{"compound": "SrPt3Si2", "space_group": "P6/mmm", "method": "DFT-PBEsol", "remark": "without LO-TO splitting", "maximum zone-center phonon frequency (no LO-TO splitting) [1/cm]": 384}
{"compound": "MoO3-II", "space_group": "P21/m", "system": "under biaxial strain of +4.5% in the (001) plane, other dimensions fixed", "method": "TASK", "calculated bandgap [eV]": 3.1, "measured": "unstrained MoO3 (orthorhombic alpha-MoO3, Pnma): band gap = 3.2 eV"}
{"compound": "Sc2Te3", "space_group": "R-3", "method": "r²SCAN+D3(BJ)", "atomic volume [Å^3/atom]": 30, "measured": "Sc2Te3 (Fddd): volume = 29.41 Å³/atom (298 K, diffraction)"}
{"compound": "WGeSi", "space_group": "I4mm", "method": "HISS", "calculated bandgap [eV]": 0.0}
{"compound": "Au2Ga2GeO6", "space_group": "C2/m", "system": "pressurized to 9 GPa", "method": "DFT-PBEsol", "calculated bandgap [eV]": 0.3}
{"compound": "CoIn2NiSb2", "space_group": "R3m", "system": "-0.5% (10-10) biaxial strain", "method": "hybrid DFT (HSE06)", "calculated bandgap [eV]": 0.0}
{"compound": "ordered NbAs0.25P0.75", "space_group": "C2", "system": "+0.75% (001) biaxial strain", "method": "DFT (r2SCAN)", "lowest q = 0 optical phonon frequency ν_opt (minus sign if imaginary) [1/cm]": 148.5}
{"compound": "Ti2Mo2Se5Te3", "space_group": "P3m1", "method": "r²SCAN+rVV10", "formation enthalpy [eV per atom]": -0.8}